We ran DD-r2SCANH on La3YO4Br2I2 [I4mm] and found that its calculated E_g is 5.53 eV.

When ZrNi2P2 [I4/mmm, tetragonal] (biaxially strained by +1% in the (100) plane, cell otherwise fixed) is calculated with HSE, the calculated E_g is 0.00 eV.

When ZnHgS2 [I-42d, tetragonal] is calculated with CAM-B3LYP, the atomic volume is 22.9 Å³ per atom.

When RbMoSeO6 [P312, trigonal] (+3% [11-20] uniaxial strain, lateral dimensions fixed) is calculated with OFR2, the calculated E_g is 0.00 eV.

When Sn3Ge2Pb7 [Cm, monoclinic] is calculated with HSE, the DOS near E_F (about ±0.4 eV) is 0.178 states/eV per atom.

We ran GGA-PBEsol on monoclinic gallium sesquioxide (biaxial ε_∥ = -1.2%, (100) plane) and found that its calculated E_g is 2.28 eV. In the lab, unstrained Ga2O3 (beta, monoclinic, C2/m) shows a band gap of 4.6 eV (powder, 300 K, diffuse reflectance).

When MgCN2 (magnesium carbodiimide) [R-3m, rhombohedral] (biaxially strained by +2% in the (0001) plane, cell otherwise fixed) is calculated with evGW@r2SCAN, the calculated smallest direct gap is 7.271 eV.

We ran MACE-MPA-0 (machine-learned potential) on LuTiGe [P4/nmm] and found that its atomic volume is 19.8 Å³ per atom.